HSE gives ordered Zr0.5Ti0.5O2 (I-4m2) a theoretical VBM–CBM gap of 3.73 eV. As measured, Zr0.5Ti0.5O2 (alloy, Pbcn) has a band gap of 3.65 eV (diffuse reflectance at room temperature).
r²SCAN+rVV10 gives CsNO2 (P2_1) a bulk modulus K of 20 GPa.
r²SCAN+U gives Cr3F7 (Cmcm) a theoretical VBM–CBM gap of 2.95 eV.
GGA-PBEsol predicts that Mg3Co8Ni12B6 (Fm-3m) (remark: the magnetic order is undecided) has a maximum atomic magnetic moment μ_max of 0.81 μB, a saturation magnetisation μ_0M_s of 0.32 T, an abs(P(E_F)) of 45 % and a ferromagnetic stabilization energy relative to the lowest competing magnetic order of 3 meV per magnetic atom.
r²SCAN predicts that CaThPd6 (Fm-3m) has a mean atomic volume of 17.6 Å^3/atom.
r²SCAN predicts that Am2Mo3Si4 (P21/c) has a mean atomic volume of 17.0 Å^3/atom.
r²SCAN+rVV10 gives brannerite CdV2O6 a mean atomic volume of 11.7 Å^3/atom. When it is measured, the volume is 12.01 Å³/atom (diffraction).
r²SCAN predicts that TlTaF6 (R-3m) has a mean atomic volume of 16.9 Å^3/atom.
r²SCAN predicts that the (111) surface plane of Ti3Pt (Pm-3m) has a work function φ of 4.28 eV.
r²SCAN predicts that NiCuZnGa (F-43m) has a mean atomic volume of 12.2 Å^3/atom.
r²SCAN+U predicts that BeMo2O2(P2O7)2 (P-421c) has a crystal density of 2.52 g/cm3 and a formation energy with respect to competing phases of 47 meV atom⁻¹.
r²SCAN+rVV10 gives Pd2PtS6 (P21/c) (no spin) a crystal density of 5.75 g/cm3 and a cohesion energy of 4.07 eV per atom.